Computed values

crystal	symmetry	case	functional	remark	result	observed
ordered SnZr0.5Ti0.5O3	Pmm2	-	optB88-vdW	doubtful	hole mass (harmonic mean over directions) 0.557 m_e	-
LiO4V2	P21/m	-3% uniaxial strain along [001]	GGA-PBEsol	-	density of states within about 0.4 eV of the Fermi level 0.527 states/eV per atom; spin polarisation near the Fermi level 84.70 %; largest spin moment on one atom 1.347 μB	-
Ba2O6SnTi	P4/mmm	-3% biaxial strain in the (001) plane, other dimensions held	GGA-PBE	-	mean distance to the nearest neighbour 2.144 Å; shortest distance from O to its first shell of neighbours 1.933 Å; longest distance from O to its first shell of neighbours 2.060 Å	-
cubic strontium titanate	-	-	GGA-PBEsol	-	bulk modulus 185 GPa	bulk modulus = 174.1 GPa (adiabatic)
MnP-type palladium monogermanide	Pnma	-1% uniaxial strain along [100]	GGA-PBE	-	density of states within about 0.2 eV of the Fermi level 0.278 states/eV per atom; energy relative to the unstrained cell 0.217 meV/atom; uniaxial stress, positive in tension -0.657 GPa	-
yttrium oxyorthogermanate	C2/c	+2.4% biaxial strain in the (100) plane, other dimensions held	mBJ	-	computed band gap 6.4 eV	-
ordered Ga0.2Al0.8P	I-4	-	GGA-PBE	-	lattice constant a 8.706 Å; lattice constant c 5.506 Å; density 2.647 g/cm³; mean distance to the nearest neighbour 2.383 Å	-
AlInO3	R32	-	DFT-LDA	doubtful	hole mass (harmonic mean over directions) 1.709 m_e	-
strontium zirconate	Pnma	-	r²SCAN	-	energy of formation -3.6 eV per atom	formation enthalpy = -1778.2 kJ/mol (298 K)
GeIrNi	P4/nmm	-	SevenNet-l3i5 (machine-learned potential)	-	energy of formation -0.3 eV per atom	-
ordered Ge1.5Si1.5N4	Pm	-	GGA-PBE	-	hole mass (harmonic mean over directions) 1.228 m_e	-
InAlNSb	Cm	-	vdW-DF-cx	-	density of states within about 0.2 eV of the Fermi level 0.239 states/eV per atom	-
As4Ru	P-1	-	PET-OMAD-S (machine-learned potential)	-	bulk modulus 112 GPa	-
BaSrZr2O6	Pmm2	+3% uniaxial strain along [001], other dimensions held	MACE-MPA-0 (machine-learned potential)	-	energy relative to the unstrained cell 7.602 meV/atom; uniaxial stress, positive in tension 4.654 GPa	-
Ag3CY	Pm-3m	-	DFT-LDA	-	energy of formation 0.5 eV per atom	-
rutile cobalt(II) fluoride	-	-3% biaxial strain in the (001) plane	PBE+U	-	net moment 0.0 μB per atom	-
ordered Sr0.5Ca0.5O	P-6m2	+1% uniaxial strain along [1-100]	WC	-	computed band gap 3.0 eV	-
ordered W0.5Mo0.5Se1.25Te0.75	P3m1	-1% uniaxial strain along [11-20]	rev-vdW-DF2	-	volume 22 Å³ per atom	-
hexagonal lanthanum chloride	-	+2.4% biaxial strain in the (0001) plane	GGA-PBE	-	volume 28 Å³ per atom	-
strontium peroxide	Cmmm	at 4 GPa	GGA-PBEsol	-	volume 14 Å³ per atom	SrO2 (I4/mmm) at ambient pressure: volume = 13.76 Å³/atom (diffraction)
Cu2CdTiTe4	I-42m	+0.5% uniaxial strain along [110]	GGA-PBEsol	-	volume 29 Å³ per atom	-
Ni3Si	Pm-3m	-	optB88-vdW	-	volume 11 Å³ per atom	-
CoFe2Ni2	I4/mmm	on the lattice of CoNi2Al2	GGA-PBE	-	net moment 1.7 μB per atom	-
MgAg6	I4/mmm	+1% uniaxial strain along [100]	PET-OMat-S (machine-learned potential)	-	volume 18 Å³ per atom	-
CuInO	Cmme	-	GGA-PBEsol	-	volume 17 Å³ per atom	-
AsBa2O6Ta	P4/mmm	-	revPBE	doubtful: it includes the strain energy of another functional's geometry	energy of formation -2.2 eV per atom	-
CaP2Zn2	P-3m1	-	GLLB-SC	-	mean electron mass 0.33 electron masses	-
NiSc	Pm-3m	-	GGA-PBEsol	without LO-TO splitting	top optical phonon 200 cm⁻¹	-
HfNiO3	R-3	no spin	SCAN	doubtful: it includes the strain energy of another functional's geometry	energy relative to the ferromagnetic start 1928 meV per Ni atom	-
Sn2Si3Ge5	Imm2	+1.5% uniaxial strain along [010]	PBE0@PBE	-	computed smallest direct gap 1.432 eV	-
zirconium silicate	F-43m	at 5 GPa	GGA-PBE	doubtful	hole mass (harmonic mean over directions) 2.103 m_e	-
K2TaNbO6	P4mm	+1% biaxial strain in the (001) plane	SevenNet-l3i5 (machine-learned potential)	-	volume 13 Å³ per atom	-